Computed values

DFT-r2SCAN gives cubic NaYCo4O8 [F-43m] (-3% biaxial strain in the (001) plane, other dimensions held) a calculated band gap of 1.75 eV.
HSE06+D3(BJ) gives monoclinic CH3Cl [P21/c] (at 2 GPa) (remark: without LO-TO splitting) a highest phonon wavenumber at q = 0 (without LO–TO splitting) of 3229 1/cm.
TM gives trigonal Ti6Sc2N [P-3m1] (remark: doubtful: it includes the strain energy of another functional's geometry) an E_form of -0.39 eV per atom.
DFT-HSE06 gives rock-salt ZnO [Fm-3m] (-0.75% uniaxial strain along [001]) a volume per atom of 9.7 Å³/atom. Experimentally, unstrained ZnO (P63mc) has a volume of 11.90 Å³/atom (293 K, diffraction).
HSE06+D3(BJ) gives triclinic C18H10Cl2O2S2 [P-1] (-2.4% uniaxial strain along [100]) a volume per atom of 11.0 Å³/atom. Measurements on unstrained C18H10Cl2O2S2 (P-1) find a volume of 11.20 Å³/atom (130 K, diffraction).
optB88-vdW gives tetragonal Al2GeSe [I-42d] (-0.8% biaxial strain in the (001) plane) a hole conductivity effective mass (directional harmonic mean) of 0.532 m0, a strain energy per atom of 0.797 meV per atom and a direction-averaged in-plane stress σip (positive for tension) of -0.654 GPa.
DFT (LDA) gives tetragonal Cs3H2F [I4/mmm] an electron effective mass m* of 0.53 m0.
DFT-r2SCAN predicts that triclinic Fe4Co6NiPd5 [P-1] (remark: doubtful: it includes the strain energy of another functional's geometry) has an E_form of 0.05 eV per atom.
DFT-r2SCAN predicts that chalcopyrite AgAlS2 (+2% biaxial strain in the (100) plane, other dimensions held) has a calculated band gap of 2.35 eV. Measurements on unstrained AgAlS2 (I-42d) find a band gap of 3.13 eV (single crystal, room-temperature gap).
DFT-r2SCAN predicts that CuAl2O4 [Fd-3m] (-0.5% uniaxial strain along [001]) has an average distance from each atom to its closest neighbor of 1.913 Å.
DFT-r2SCAN gives TiO2(B) [C2/m] (+2.25% shear strain between [001] and [010]) a strain energy per atom of 1.191 meV per atom and a shear stress of 1.420 GPa.
rVV10 predicts that VSTe [P2/m] has an electronic density of states near the Fermi level (within about 0.2 eV) of 0.584 states/eV per atom, a degree of spin polarisation around EF of 0.16 %, a G_Hill of 21.40 GPa, a Hill-averaged Young's modulus of 54.27 GPa, a largest local magnetic moment (spin contribution) of 1.063 μ_B and a polycrystalline Poisson's ratio ν (Hill average) of 0.268.
HSE06+D3 predicts that tetragonal CS2 [P42/mnm] (at 2 GPa) has a ΔV/V0 of -24.50 %.
MEAM (force field) gives orthorhombic Fe5Al3 [Cmmm] (remark: without LO-TO splitting) a highest phonon wavenumber at q = 0 (without LO–TO splitting) of 432 1/cm.
AM05+SOC predicts that cubic AuSnSb [F-43m] has an avg. Fermi velocity vF of 6.475 10⁵ m/s.
DFT (LDA) predicts that triclinic C5H6N2O5 [P-1] (remark: doubtful) has an electron effective mass m* of 5.74 m0.
vdW-DF-C09 predicts that monoclinic Rh2BiAsS2 [P21] (remark: doubtful: it includes the strain energy of another functional's geometry) has an E_form of -0.57 eV per atom.
DFT-PBEsol gives VSe [P63/mmc] (+2.4% biaxial strain in the (10-10) plane) (remark: not the ground state) a magnetic moment per atom of 1.04 μ_B/atom.
DD-r²SCANH predicts that monoclinic K2Ti4O9 [C2/m] (at 16 GPa) has a calculated band gap of 5.86 eV. Experiment gives K2Ti4O9 (C2/m) at ambient pressure a band gap of 3.54 eV (optical absorption edge).
vdW-DF-C09 predicts that orthorhombic Ti2IrAl3 [Cmmm] (remark: doubtful: it includes the strain energy of another functional's geometry) has an E_form of -0.61 eV per atom.
DFT-PBEsol predicts that orthorhombic ordered Ge0.5Si0.5O2 [C2221] (+1.5% biaxial strain in the (010) plane) has a total (electronic + ionic) dielectric constant of 4.7.
DFT-PBEsol predicts that K2ZnSnSe4 [I-42m] (on the lattice of Tl2ZnSnSe4) has an average distance from each atom to its closest neighbor of 2.702 Å and a mean K-site bond distance (CN = 10) of 3.364 Å.
DFT-PBEsol predicts that trigonal Lu3Cu3SeS5 [P31m] (+3% shear strain between [1-100] and [11-20]) has a hole conductivity effective mass (directional harmonic mean) of 0.382 m0, a strain energy per atom of 2.480 meV per atom and a shear stress of 1.377 GPa.
GFN1-xTB (tight binding) predicts that orthorhombic MgCuAgI4 [Aem2] has an electron effective mass m* of 0.42 m0.